r2SCAN run on Fe6CoAl (space group P4/mmm, no. 123) finished: theoretical band gap = 0.00 eV
HSE06 run on Bi2MnScO6 (space group P21/c) finished: theoretical band gap = 2.40 eV
HSE06 run on SrRh2O4 (space group Pnma) finished: theoretical band gap = 2.48 eV
HSE06 run on Ga2SiTe (space group P-4m2, no. 115) finished: theoretical band gap = 0.86 eV
DD-RSH-CAM with spin-orbit coupling run on La3InTe6 (space group Cmc21, no. 36) finished: theoretical band gap = 1.49 eV
HSE06 run on anorpiment (arsenic trisulfide) (space group P-1, no. 2) finished: theoretical band gap = 2.62 eV [experiment: As2S3 (amorphous, glass): band gap 2.5 eV]
HSE06 run on stannite CuZn2InS4 (space group I-42m) finished: theoretical band gap = 2.05 eV
r2SCAN run on Cs3Au6Tl5 (space group Immm, no. 71) finished: theoretical band gap = 0.00 eV
HSE06 run on K2Cd3GeP4 (space group Cm, no. 8) finished: theoretical band gap = 0.00 eV
HSE06+D3 run on Sb8Se3S9 (space group P-1) finished: theoretical band gap = 1.63 eV
HSE06 run on aluminum monoselenide (AlSe) (space group R3m, no. 160) finished: theoretical band gap = 1.91 eV
HSE06 run on CuMg2InS4 (space group I-42m, no. 121) finished: theoretical band gap = 2.41 eV
HSE06 run on aluminum monosulfide (AlS) (space group R3m, no. 160) finished: theoretical band gap = 2.20 eV
HSE06 run on CuAu-type InGaP2 finished: theoretical band gap = 1.75 eV [experiment: In0.5Ga0.5P (alloy): band gap 1.99 eV (13 K, direct)]
HSE06 run on Cu2BeGeTe4 (space group I-4, no. 82) finished: theoretical band gap = 0.67 eV
DD-r2SCANH with spin-orbit coupling run on Mg2CdZnS4 (space group Pmn21, no. 31) finished: theoretical band gap = 4.40 eV
HSE06 run on KLuO2 (space group R-3m) finished: theoretical band gap = 5.38 eV
r2SCAN+U run on BaCuCdF7 (space group P21/c, no. 14) finished: theoretical band gap = 1.96 eV
HSE06 run on bismuth indate (BiInO3) (space group Pcca, no. 54) finished: theoretical band gap = 2.57 eV
HSE06 run on vaterite-type erbium orthoborate (space group C2/c, no. 15) (remark: 4f levels left out) finished: theoretical band gap = 7.44 eV
DD-r2SCANH with spin-orbit coupling run on CaSnO3 (space group Pnma) finished: theoretical band gap = 5.39 eV [experiment: band gap 4.4 eV (powder, diffuse reflectance)]
HSE06 run on Mg2SeS (space group P-4m2, no. 115) finished: theoretical band gap = 3.81 eV
DD-RSH-CAM with spin-orbit coupling run on cubic lutetium pyrogermanate finished: theoretical band gap = 6.66 eV
TASK run on Ca2GaPN4 (space group Pmn21, no. 31) finished: theoretical band gap = 2.72 eV